Simulation summary

| formula | space group | case | theory | result | experiment |
|---|---|---|---|---|---|
| monoclinic LiMn₃O₆ | No. 12 | - | r2SCAN meta-GGA | incompressibility 74 GPa | - |
| beta-InSe | - | - | r²SCAN+rVV10 | κph,a (300 K, r2SCAN BTE) 11.90 W/mK; κph(300 K) parallel to b from the Peierls–Boltzmann equation at the r²SCAN level 11.90 W/mK; c-axis lattice thermal conductivity at 300 K from the Boltzmann transport equation with r2SCAN 1.66 W/mK; phonon MFP at 50% of cumulative κL at 300 K from the Boltzmann transport equation with r2SCAN 100.9 nm; Tr(κL)/3 of the isotopically pure material at 300 K (BTE, r2SCAN functional) 8.66 W/mK; r2SCAN BTE 4ph share of heat-carrying phonon scattering at T = 300 K 17.0 % | InSe (R3m): thermal conductivity = 0.76 W/(m K) (along c, 295 K, time-domain thermoreflectance); InSe (γ, R3m): thermal conductivity = 8.5 W/(m K) (in the basal plane) |
| tetragonal Ag₂ZnSnS₄ | No. 121 | - | AMSET without the carriers' screening of phonons (r²SCAN's bands fitted to HSE06's, with spin-orbit coupling) | μn at 600 K from AMSET 108 cm2/V·s; peak n-type thermoelectric power factor S²σ at 600 K from AMSET 4.7 μW/(cm K²); Seebeck coefficient calculated with AMSET at 600 K and an electron concentration of 10¹⁹ cm⁻³ -188 uV/K; peak n-type ZT at 600 K with an assumed lattice thermal conductivity 0.24; μe (AMSET, 600 K, second-best axis) 114 cm2/V·s; inverse electron lifetime due to polar phonons in the impurity-free crystal at 600 K 71.4 per ps | - |
| rhombohedral Pd₃S₂ | No. 155 | - | r²SCAN, intrinsic part, bands filled at 300 K | collinear spin Hall conductivity from r2SCAN with spins parallel to the spin current 177 ħ/e S/cm; spin-Hall conductivity (SHC) at the r²SCAN level 118 ħ/e S/cm | - |
| hexagonal SrIn₂O₄ | No. 173 | - | r²SCANh, of the electrons alone, at long wavelengths | optical anisotropy Δn 0.085; refraction index 1.880 | - |
| tetragonal YCu₄Si₂ | No. 136 | (221) facet | r2SCAN meta-GGA | E_surf 1.47 J/m² | - |
| orthorhombic Ca₂CdAs₂ | No. 36 | - | r²SCAN+rVV10 | κph,a (300 K, r2SCAN BTE) 2.65 W/mK; κph(300 K) parallel to b from the Peierls–Boltzmann equation at the r²SCAN level 1.53 W/mK; c-axis lattice thermal conductivity at 300 K from the Boltzmann transport equation with r2SCAN 1.79 W/mK; phonon MFP at 50% of cumulative κL at 300 K from the Boltzmann transport equation with r2SCAN 37.4 nm; Tr(κL)/3 of the isotopically pure material at 300 K (BTE, r2SCAN functional) 2.00 W/mK; r2SCAN BTE 4ph share of heat-carrying phonon scattering at T = 300 K 5.0 % | - |
| cubic Laves phase HfW₂ | - | - | r²SCAN+rVV10 | average volume per atom 18.1 A^3/atom | volume = 18.16 Å³/atom (diffraction) |
| orthorhombic Sr₃Ni₇N₄ | No. 71 | - | r2SCAN meta-GGA | net magnetization 0.00 Bohr magnetons per atom | - |
| inverse spinel Mg2SnO4 | Imma | - | HSE06 hybrid DFT | calculated energy band gap 4.53 eV | - |
| rhombohedral Cd₂TeSe | No. 160 | - | HSE06+D3 | net magnetization 0.00 Bohr magnetons per atom | - |
| rhombohedral Fe₂Co₂Ge | No. 166 | (01-18) facet | r2SCAN meta-GGA | work function 4.40 eV | - |